## 27R-SiC, +1% (0001) biaxial strain
PBEsol results
hole mass (harmonic mean over directions): 0.619 m_e
energy relative to the unstrained cell: 3.724 meV/atom
mean in-plane stress, positive in tension: 5.732 GPa
experimental value: unstrained SiC (6H, P63mc): hole mass 1 m_e

## tetragonal NiGa2Se4 (#121), -0.5% (001) biaxial strain
PBE results
magnetic moment: 0.3 μB/atom

## Sn2Ge3Si3 (P3m1), at 2 GPa
GFN1-xTB (tight binding) results
remark: without LO-TO splitting
highest zone-center phonon: 444 cm-1

## cubic ordered Cd0.5Zn0.5Sc2O4 (#216)
MACE-MPA-0 (machine-learned potential) results
bulk modulus: 144 GPa

## tetragonal ZrSi5N8 (#82)
GFN1-xTB (tight binding) results
bulk modulus: 194 GPa

## HfTi3Nb2N6 (P3m1), at 2 GPa
PBEsol results
volume: 10 Å³/atom

## tetragonal Ti2CS2 (#139), +1% (001) biaxial strain
optB88-vdW results
energy relative to the unstrained cell: 3.654 meV/atom
mean in-plane stress, positive in tension: 3.137 GPa

## zinc-blende SiGe (F-43m)
PBEsol results
electron effective mass: 0.26 m_e

## monoclinic YScTa2O8 (#5), +1% (001) biaxial strain
MACE-MPA-0 (machine-learned potential) results
energy relative to the unstrained cell: 1.547 meV/atom
mean in-plane stress, positive in tension: 2.011 GPa

## orthorhombic Hf2ZrNbO8 (#38), -0.75% [100] uniaxial strain
PBEsol results
volume: 11 Å³/atom

## GaSe (P-6m2)
r2SCAN+D3(BJ) results
bulk modulus: 31 GPa
experimental value: bulk modulus 28.6 GPa (the Reuss average, which is a lower bound, from measured elastic constants)

## hexagonal KZnAs (#194)
PBEsol results
volume: 26 Å³/atom
experimental value: volume 26.43 Å³/atom (diffraction)

## L12 Pt3Sn, at a pressure of 4 GPa
PBE results
density of states within about 0.2 eV of the Fermi level: 0.296 states/eV per atom
mean Fermi velocity: 3.079 10⁵ m/s

## rhombohedral Li4In2GaAs (#166), +1.6% [11-20] uniaxial strain
PBEsol results
lattice constant a: 4.580 Å
lattice constant c: 22.64 Å
density: 4.814 g/cm³
mean distance to the nearest neighbour: 2.725 Å
shortest distance from As to its first shell of neighbours: 2.659 Å
longest distance from As to its first shell of neighbours: 2.792 Å

## PbSnSbCl (Amm2)
PET-MAD-S 1.6 (machine-learned potential) results
remark: doubtful: it includes the strain energy of another functional's geometry
formation energy: -0.3 eV/atom

## tetragonal Fe3CoMnNi (#99)
MEAM (force field) results
volume: 12 Å³/atom

## wurtzite InN (#186)
PET-OMat-S (machine-learned potential) results
lowest optical phonon at the zone centre (negative if imaginary): 88.03 cm⁻¹

## HfGeSi4N8 (I-4), +1.5% uniaxial strain along [001], other dimensions held
PBEsol results
energy relative to the unstrained cell: 1.412 meV/atom
uniaxial stress, positive in tension: 3.133 GPa

## monoclinic Si2CGe (#6), at a pressure of 1.5 GPa
PBEsol results
density of states within about 0.2 eV of the Fermi level: 0.076 states/eV per atom

## rhombohedral CsKH6HfO6 (#146)
SevenNet-0 (machine-learned potential) results
bulk modulus: 29 GPa

## tetragonal Ga2AlPAs2 (#119), -2.4% (100) biaxial strain
GW (G0W0@PBE) results
calculated smallest direct gap: 1.799 eV

## monoclinic Ga3Al3As2Sb4 (#8), -1.6% (100) biaxial strain
r2SCAN results
longest distance from Sb to its first shell of neighbours: 2.673 Å
strain normal to the (100) plane: 0.949 %

## monoclinic VW3Ge2Si6 (#8)
PET-OMat-S (machine-learned potential) results
volume: 14 Å³/atom

## orthorhombic MnFePt (#42)
PBEsol results
density of states within about 0.4 eV of the Fermi level: 1.174 states/eV per atom
largest spin moment on one atom: 2.422 μB